First-principles data

BiMg4K2Rb2Sb3 [No. 107] by r2SCAN => cell volume per atom 33.6 Å³ per atom
Pd4Fr8SbAs3 [No. 44] by PET-MAD-S 1.6 (machine-learned potential) => cell volume per atom 37.4 Å³ per atom
scheelite-type scandium vanadate [No. 88] by HSE06 => cell volume per atom 10.4 Å³ per atom [experimental value: ScVO4 (I41/amd): volume 11.72 Å³/atom (diffraction)]
InTi2S [No. 160] by PET-OMAD-S (machine-learned potential) => cell volume per atom 17.2 Å³ per atom
In3SbTe6 [Pm] by rev-vdW-DF2 => cell volume per atom 31.4 Å³ per atom
AgTeCl6 [No. 225] by r2SCAN => cell volume per atom 32.6 Å³ per atom
In3ScSi4O14 [No. 166] by PBEsol => cell volume per atom 9.5 Å³ per atom
Cd3ZnPt4La3 [No. 8] by PBEsol => cell volume per atom 21.7 Å³ per atom
MoWS4 [P-6m2] by rev-vdW-DF2 => cell volume per atom 17.9 Å³ per atom
Cs2IBr3F2 [No. 107] by r2SCAN+rVV10 => cell volume per atom 33.6 Å³ per atom
Sr6Te5Se [No. 12] by MACE-MPA-0 (machine-learned potential) => cell volume per atom 36.8 Å³ per atom
PdPtZr2 [No. 31] by HSE06 => cell volume per atom 18.9 Å³ per atom
AlGaSc2O6 [No. 148] by r2SCAN => cell volume per atom 10.2 Å³ per atom
MgCaSr10Ba12 [No. 12] by r2SCAN => cell volume per atom 58.7 Å³ per atom
Mg5Au3 [I4/mcm] by PBEsol => cell volume per atom 18.6 Å³ per atom
ordered Mg0.6Zn0.4 [No. 71] by PBEsol => cell volume per atom 18.9 Å³ per atom
ordered WSe0.5Te1.5 [No. 10] by r2SCAN+rVV10 => cell volume per atom 24.5 Å³ per atom
D03 trimanganese silicide by MACE-MPA-0 (machine-learned potential) => cell volume per atom 10.9 Å³ per atom [experimental value: volume 11.71 Å³/atom (diffraction)]
YSeO3F [No. 11] by HSE06 => cell volume per atom 16.8 Å³ per atom
SrRa2Po3 [No. 164] by PBEsol => cell volume per atom 44.9 Å³ per atom
Mo2Nb6Ta [No. 12] by PET-OMat-S (machine-learned potential) => cell volume per atom 17.7 Å³ per atom
Ta4Li3CsS12 [No. 204] by r2SCAN => cell volume per atom 19.9 Å³ per atom
TaHfSi [No. 127] by AM05 => cell volume per atom 16.8 Å³ per atom
Au2InSb [No. 166] by r2SCAN => cell volume per atom 22.9 Å³ per atom